First-principles data

Compound, Symmetry, observed, Functional, Remark, Volume [Å³/atom]
Ba4GeTeBr2, "P2/m, no. 10", -, SevenNet-l3i5 (machine-learned potential), -, 41.3
HgZn2MgSeTe3, "Pm, no. 6", -, DFT (PBEsol), -, 29.2
Ga2LiSc2, "P4/mbm, no. 127", -, hybrid DFT (HSE06), -, 19.3
Hf3In4, P4/mbm, -, PET-MAD-S 1.6 (machine-learned potential), -, 23.1
MgCaSi, "P4/nmm, no. 129", "MgCaSi (Pnma): volume = 22.68 Å³/atom (100 K, diffraction)", DFT (r2SCAN), -, 23.3
TlLa2NaSe3S, "Pm, no. 6", -, DFT (PBEsol), -, 28.9
TiHf5Te6, "P-62m, no. 189", -, DFT (r2SCAN), -, 23.1
PtRaBr5Cl, "Cm, no. 8", -, DFT (r2SCAN), -, 31.5
ZnCd4Se5, "R3m, no. 160", -, PET-OMat-S (machine-learned potential), -, 28.6
Cu2CaGeSe4, "I-42m, no. 121", -, hybrid DFT (HSE06), -, 24.3
Ga4Rh4Zr3HfMg4, "P-43m, no. 215", -, DFT (r2SCAN), -, 16.9
InPd5AgSb, "I4mm, no. 107", -, PET-OMAD-S (machine-learned potential), -, 16.2
La4Mg4N4S3O, "Cm, no. 8", -, DFT (r2SCAN), -, 19.1
Ta2TeSe2, "Pm, no. 6", -, PET-OMat-S (machine-learned potential), -, 23.0
GaSc2F9, "P-3m1, no. 164", -, DFT (r2SCAN), doubtful: two programs disagree under PBEsol, 15.4
Mo8TaTi3, "Immm, no. 71", -, PET-OMat-S (machine-learned potential), -, 16.0